Calculated properties

Q: What does RPA@r²SCAN give for Sb₂B₂P₃As (space group P3m1)?
A: The formation energy from the elements is 0.02 eV per atom.

Task: estimate the rev-vdW-DF2 result for SiGe2C (space group P3m1).
Answer: density of electronic states g(E) within roughly 0.2 eV on either side of the Fermi level 0.285 states/eV per atom

Task: estimate the G0W0+BSE result for Hf₂TeSH₂Br₂ (space group Pm).
Answer: median photon energy of the optical transitions 5.688 eV

Q: What does AM05 give for Nb6WPd (space group I4/mmm)?
A: The atomic volume is 16.9 Å³/atom.

Task: estimate the HSE06+D3(BJ) result for V₂MoSe₆ (vanadium molybdenum selenide) (space group P1̄) (C2/m ordering).
Answer: calculated electronic band gap 0.00 eV

Task: estimate the DFT-LDA result for L12 Fe3Ga (space group Pm-3m) (+0.75% uniaxial strain along [111]).
Answer: density of electronic states g(E) within roughly 0.2 eV on either side of the Fermi level 0.752 states/eV per atom, average vF 2.585 10⁵ m/s, spin polarization near the Fermi level 7.04 %, largest atomic spin magnetic moment 2.191 μ_B, E_strained − E_unstrained 0.637 meV/atom and applied uniaxial stress (σ > 0 for tension) 2.532 GPa
In the lab, unstrained Fe3Ga (Fm-3m) shows an ordered moment of 1.5 μB (for Fe, 298 K, site A).

Task: estimate the DFT (PBEsol) result for the Ti-Fe-Co-Ir compound Ti₈Fe₆CoIr (space group I4/mmm).
Answer: formation energy from the elements -0.52 eV per atom

Task: estimate the LDA (VWN) result for InGaB2As4 (space group Cm) (remark: doubtful: the gap is so narrow that the bands may be crossed or inverted).
Answer: calculated electronic band gap 0.10 eV

Task: estimate the DFT (r2SCAN) result for Sc2Pd2Ge3 (space group Cmcm) (on the lattice of Sc2Ni2Ge3).
Answer: density of electronic states g(E) within roughly 0.4 eV on either side of the Fermi level 0.387 states/eV per atom

Task: estimate the DFT (r2SCAN) result for the Ta-Nb-Fe-Pt compound TaNbFe₄Pt₂ (space group P4/mmm) (moments aligned ferromagnetically).
Answer: formation energy from the elements -0.22 eV per atom

Q: What does DFT (r2SCAN) give for KYIn₂Cl₆ (potassium yttrium indium chloride) (space group R3) (ordered, space group R3, 40% unlike pairs)?
A: The atomic volume is 32.0 Å³/atom.

Q: What does PBEsol+SOC give for D03 Fe₃Al (+1% (111) biaxial strain)?
A: The magnetic moment per atom is 1.47 μ_B/atom.
In the lab, unstrained Fe3Al (Fm-3m) shows a saturation moment per atom of 1.3 μB.

Task: estimate the r²SCAN+rVV10 result for SnMoSe₄ (tin molybdenum selenide) (space group Cm).
Answer: density of electronic states g(E) within roughly 0.2 eV on either side of the Fermi level 0.412 states/eV per atom

Q: What does MS-B86bl give for YGa₃N₄ (yttrium gallium nitride) (space group Pmm2)?
A: The atomic volume is 13.0 Å³/atom.

Q: What does WC give for the Cu-Ga compound Cu₃Ga (space group Fm3̄m)?
A: The density of electronic states g(E) within roughly 0.2 eV on either side of the Fermi level is 0.267 states/eV per atom and the average vF is 11.82 10⁵ m/s.

Task: estimate the CHGNet 0.3.0 (machine-learned potential) result for YCr₂Ge₂ (yttrium chromium germanide) (space group I4/mmm) (pressurized to 7.5 GPa).
Answer: atomic volume 15.7 Å³/atom

Q: What does DFT-LDA give for V₂MoGe₂ (vanadium molybdenum germanide) (space group P4/mbm) (+1% (110) biaxial strain)?
A: The density of electronic states g(E) within roughly 0.2 eV on either side of the Fermi level is 0.932 states/eV per atom.

Task: estimate the SevenNet-0 (machine-learned potential) result for HfCuSn (space group Pnma).
Answer: G_VRH 18.54 GPa, Young's modulus E in the Hill approximation 52.64 GPa, Poisson's ratio νH in the Hill approximation 0.420, polycrystalline longitudinal sound velocity 3.528 km s⁻¹, polycrystalline transverse sound velocity 1.313 km s⁻¹ and elastic-constant Debye temperature TD 167.6 K

Q: What does GFN1-xTB (tight binding) give for TiO2(B) (space group C2/m)?
A: The atomic volume is 10.6 Å³/atom.
In the lab, TiO2 (P42/mnm) shows a volume of 10.41 Å³/atom (diffraction).

Q: What does r²SCAN+rVV10 give for SnGeSe2 (space group Pm) (-0.75% uniaxial strain along [010])?
A: The longest Se–X distance (X = first-shell neighbor) is 2.789 Å and the mean transverse strain ε_trans is 0.381 %.

Q: What does DFT (r2SCAN) give for the Co-Ag-Au-Sn compound CoAg₃Au₂Sn₈ (space group Pm)?
A: The density of electronic states g(E) within roughly 0.4 eV on either side of the Fermi level is 0.419 states/eV per atom.

Task: estimate the r²SCAN+D3(BJ) result for Ti₃VS₃Se₅ (space group P3m1).
Answer: spin polarization near the Fermi level 10.02 % and largest atomic spin magnetic moment 1.162 μ_B

Task: estimate the PBE0-1/3 result for Au₂Mo₂O₇ (gold molybdenum oxide) (space group P1̄) (lattice fixed to that of Ag₂Mo₂O₇) (remark: doubtful: a control may not isolate what it is meant to, or may not be quite as described).
Answer: calculated Eg (direct) 3.902 eV

Task: estimate the DFT (r2SCAN) result for the Ta-Mo compound Ta₂Mo₅ (space group C2/m) (lattice fixed to that of V₂Mo₅).
Answer: density of electronic states g(E) within roughly 0.2 eV on either side of the Fermi level 0.463 states/eV per atom, G_VRH 145.3 GPa, Young's modulus E in the Hill approximation 383.2 GPa, Poisson's ratio νH in the Hill approximation 0.319, polycrystalline longitudinal sound velocity 6.387 km s⁻¹ and polycrystalline transverse sound velocity 3.293 km s⁻¹